Calculated properties

When Mn4Al11 (#2) (under biaxial strain of +1.2% in the (100) plane) is calculated with PBE, the computed band gap Eg is 0.00 eV. We ran r2SCAN+D3(BJ) on ordered Mg0.5Zn0.5Te (#115) and found that its computed band gap Eg is 2.18 eV. When InTaC2 (#186) is calculated with HSE06, the computed band gap Eg is 1.38 eV. We ran PBE+D3(BJ) on ordered Cd0.375Mg0.625 (#25) and found that its computed band gap Eg is 0.00 eV. We ran GFN1-xTB (tight binding) on TiMo3S8 (#187) (remark: doubtful: it relaxed to a cell whose proportions differ from the given one's by over 8%) and found that its computed band gap Eg is 0.24 eV. We ran r2SCAN+D3(BJ)-ATM+SOC on tetragonal Ruddlesden-Popper Sr3Hf2O7 (I4/mmm) (+1.6% biaxial strain in the (001) plane) and found that its computed band gap Eg is 4.10 eV. When HfGeSi2O8 (#6) is calculated with PBE, the computed band gap Eg is 1.92 eV. In the lab, CsF (rock salt, Fm-3m) at ambient pressure shows a band gap of 9.8 eV (mostly low-temperature values). We ran WC on rock-salt CsF (Fm-3m) (at 1 GPa) and found that its computed band gap Eg is 5.49 eV. We ran LDA on Ga3Te2S (P-3m1) and found that its computed band gap Eg is 0.00 eV. When Sc2In3AlN6 (Pm) (+2% uniaxial strain along [100], other dimensions held) is calculated with HSE06, the computed band gap Eg is 2.67 eV. When TaCoNiAl (#99) is calculated with PBEsol, the computed band gap Eg is 0.00 eV. In the lab, Mg0.4Zn0.6O (alloy, wurtzite, P63mc) shows an optical gap of 4.35 eV (film, 298 K, direct-gap plot, excitonic edge, barrier layer, optical transmittance). We ran r2SCAN on ordered Mg0.4Zn0.6O (#160) and found that its computed band gap Eg is 1.85 eV. When Zr3SiO8 (#10) (with the lattice vectors of Sn3SiO8) is calculated with HSE06@PBE, the computed band gap Eg is 4.74 eV. Experimentally, As2Te3 (C2/m) has a band gap of 1.0 eV (298 K). When As2Te3 (C2/m) is calculated with HSE06@PBE, the computed band gap Eg is 0.49 eV. When Cd3F2Br4 (I4/mmm) (+0.8% biaxial strain in the (001) plane) is calculated with HSE06@PBE, the computed band gap Eg is 2.94 eV. When Si (P63/mmc) is measured, the band gap is 1.2 eV (4-layer polytype, optical transmission). We ran rVV10 on lonsdaleite Si and found that its computed band gap Eg is 0.54 eV.